We ran SCAN0 on InAl2NAs2 in P3m1 (-3% biaxial strain in the (0001) plane) and found that its calculated minimum direct band gap is 0.800 eV, its strain energy is 25.71 meV/atom and its average in-plane stress (tensile positive) is -7.019 GPa.
When ordered In0.25Ga0.25Al0.5N in I-4 (+3% biaxial strain in the (001) plane, other dimensions held) is calculated with r2SCAN, the calculated minimum direct band gap is 2.163 eV.
When trigonal LiIrSe2 in P-3m1 is calculated with TPSSh, the calculated minimum direct band gap is 1.590 eV.
We ran HSE06+D3 on beta-GaS in P6$_{3}$/mmc, #194 (+3.38% shear strain between [1-100] and [11-20]) and found that its calculated minimum direct band gap is 2.796 eV, its strain energy is 3.484 meV/atom and its shearing stress is 1.506 GPa. Experimentally, unstrained GaS (hexagonal, P63/mmc) has a smallest direct gap of 3.05 eV.
We ran r²SCAN0 on MgHg$_{2}$Se$_{2}$Te in Cm, #8 and found that its calculated minimum direct band gap is 1.602 eV.
We ran RS-DDH+SOC on NaAg3ZrSe4 in P-43m and found that its calculated minimum direct band gap is 2.966 eV.
We ran HSE06 on Sc2Se2Te in Immm (at 4 GPa) and found that its calculated minimum direct band gap is 1.897 eV.
When macedonite (PbTiO$_{3}$) (+2% biaxial strain in the (110) plane) is calculated with HSE06, the calculated minimum direct band gap is 4.039 eV.
We ran HSE06 on CuCd$_{2}$InSe$_{4}$ in Cm, #8 (+1% biaxial strain in the (010) plane) and found that its calculated minimum direct band gap is 0.640 eV. In experiments on unstrained CuCd2InSe4 (alloy, F-43m), the band gap is 1.05 eV.
We ran r2SCAN on Al$_{6}$As$_{5}$Sb in P3m1, #156 and found that its calculated minimum direct band gap is 1.274 eV.
When MgAl2Se4 in I-42m is calculated with HSE06, the calculated minimum direct band gap is 3.146 eV, the Voigt–Reuss–Hill shear modulus is 19.90 GPa, the VRH Young's modulus is 51.02 GPa, the elastic stiffness coefficient c$_{11}$ is 60.68 GPa, the elastic stiffness coefficient c$_{12}$ is 44.67 GPa and the elastic stiffness coefficient c$_{13}$ is 23.99 GPa.
We ran r²SCAN+rVV10 on Na$_{2}$GeMoN$_{4}$ in I$\bar{4}$, #82 and found that its calculated minimum direct band gap is 2.283 eV.
When CaGeSe$_{2}$ in Pm, #6 is calculated with SCAN+rVV10, the calculated minimum direct band gap is 1.012 eV.
We ran HSE06 on TaVO5 in P-1 and found that its calculated minimum direct band gap is 3.243 eV.
We ran GLLB-SC on InAlPAs in R3m, #160 (at 3 GPa) and found that its calculated minimum direct band gap is 2.553 eV.
When BSi$_{2}$As in I$\bar{4}$2d, #122 (-1.5% biaxial strain in the (001) plane) is calculated with HSE06, the calculated minimum direct band gap is 0.645 eV, the strain energy is 5.663 meV/atom and the average in-plane stress (tensile positive) is -3.804 GPa.
We ran HSE06 on Ca$_{3}$Ta$_{2}$O$_{8}$ in R$\bar{3}$m, #166 and found that its calculated minimum direct band gap is 5.699 eV.
When beta-cristobalite SiO$_{2}$ in I$\bar{4}$2d, #122 (+1.5% shear strain between [110] and [001]) is calculated with DD-r²SCANH, the calculated minimum direct band gap is 10.56 eV. As measured, unstrained SiO2 (P42/mnm) has an optical gap of 8.75 eV (single crystal, 290 K, optical absorption threshold).
We ran HSE06 on Cd$_{3}$SnSeTe$_{3}$ in R3m, #160 (on the lattice of Cd3ZnSeTe3) and found that its calculated minimum direct band gap is 1.404 eV.
When CaMg$_{5}$Se$_{6}$ in C2/m, #12 (+0.5% biaxial strain in the (100) plane) is calculated with TASK, the calculated minimum direct band gap is 4.769 eV.
We ran QSGW on hexagonal BN (+3.6% shear strain between [11-20] and [0001]) (remark: doubtful: the step to a band edge, which was taken from another method's bands, may not hold here) and found that its calculated minimum direct band gap is 7.295 eV. Measurements on BN (hexagonal (layered), P63/mmc) find a smallest direct gap of 6.42 eV (film, 300 K, photocurrent excitation spectroscopy).
When Sr$_{4}$TeSe$_{3}$ in R$\bar{3}$m, #166 is calculated with RS-DDH, the calculated minimum direct band gap is 3.599 eV.
When ZnAlNO in Pmc2$_{1}$, #26 is calculated with LDA, the calculated minimum direct band gap is 2.428 eV.
We ran PBE0 on TiSiO4 in F-43m and found that its calculated minimum direct band gap is 6.765 eV.